Simulation summary

crystal  space group  case  method  remark  volume per atom [Å³/atom]  experiment
cubic PtSbS  P2₁3  at 6 GPa  GGA-PBEsol  -  19  -
cubic GaCoMnTi  F4̄3m  -2.4% isotropic strain within the (001) plane  GGA-PBEsol  -  12  -
rhombohedral AlPdAg₂Sc₄  R3̄m  -  SevenNet-0 (machine-learned potential)  -  20  -
tetragonal GaInAg₂Pt₄  P4/mmm  -2% isotropic strain within the (001) plane  r²SCAN  -  16  -
Co4Al3  I4/mmm  -  GGA-PBEsol  -  12  -
monoclinic B₆As₅Sb  Cm  +2% isotropic strain within the (001) plane  GFN1-xTB (tight binding)  -  14  -
trigonal V₂TiSrO₈  P3̄m1  -  r²SCAN  -  15  -
monoclinic MnCaCl₄  P2/m  -  r2SCAN+rVV10  -  25  -
cubic krypton  Im3̄m  -  HSE06+D3  doubtful: two programs disagree under rVV10  56  -
beta-quartz silica  -  uniaxial strain ∥ [0001]: +2.4%  GGA-PBEsol  -  14  unstrained SiO2 (P6222): volume = 13.23 Å³/atom (diffraction)
tetragonal GaPt₂Fe  I4/mmm  uniaxial strain ∥ [001]: -2%  WC  -  14  -
rhombohedral CuV₃Ti₂  R3̄m  -  DFT-LDA  -  14  -
tetragonal Al₃Ru₄Ti  P4/mmm  -  GGA-PBEsol  doubtful: it relaxed to a cell whose proportions differ from the given one's by over 8%  13  -
orthorhombic Ni₄TiHf₂Ge₄  Immm  uniaxial strain ∥ [010]: +1.6%  MACE-MPA-0 (machine-learned potential)  -  15  -
monoclinic NiCoCr₆Mo₂Nb₂  P2/m  -  r²SCAN  -  13  -
rhombohedral Hg₃CdS₄  R3m  -  vdW-DF2  -  29  -
rhombohedral CrNb₂Ti₂N₅  R3̄m  R3̄m-type order, 29% pairs of dissimilar atoms  r²SCAN  -  10  -
monoclinic GaAl₅In₂Te₄S₄  Cm  +3.6% isotropic strain within the (100) plane  HSE06+D3  -  29  -
hexagonal IrMoSi  P6̄2m  -  GGA-PBEsol  -  14  -
monoclinic CaBaSeTe  Cm  -  HSE  -  34  -
PbHg2Te3  P-3m1  -  r²SCAN  -  30  -
orthorhombic Zn₂Mg₂SrBaN₄  Amm2  -  PET-MAD-S 1.6 (machine-learned potential)  -  17  -
A15 PtTi₃  -  -  GGA-PBEsol  -  15  volume = 15.91 Å³/atom (diffraction)
cubic GaIn₃Mn₈Fe₄  Pm3̄m  -  GGA-PBEsol  -  13  -
C2H6Cl5SeTa  Cmc21  -  rVV10  -  17  -
monoclinic ZnCu₂SiSe₂Te₂  C2  -  GGA-PBEsol  -  23  -
trigonal CuNiCo  P3m1  -  rMS-RPBEl  -  11  -
triclinic C₂₂H₁₉NOSe  P1  at 2 GPa  MACE-MPA-0+D3(BJ) (machine-learned potential)  -  10  C22H19NOSe (P1) at ambient pressure: volume = 10.32 Å³/atom (100 K, diffraction)
monoclinic LiRbH₂Br₂Cl₂  C2  C2-type order, 44% pairs of dissimilar atoms  PET-MAD-S 1.6 (machine-learned potential)  doubtful: it relaxed to a cell whose proportions differ from the given one's by over 8%  26  -
tetragonal Ru₂Co₃  P4/mmm  -  GGA-PBEsol  -  11  -
GePBr  P63mc  at 3 GPa  CHGNet 0.3.0+D3(BJ) (machine-learned potential)  -  21  -
tetragonal Ir₆AgPt  P4/mmm  -  SevenNet-0 (machine-learned potential)  -  15  -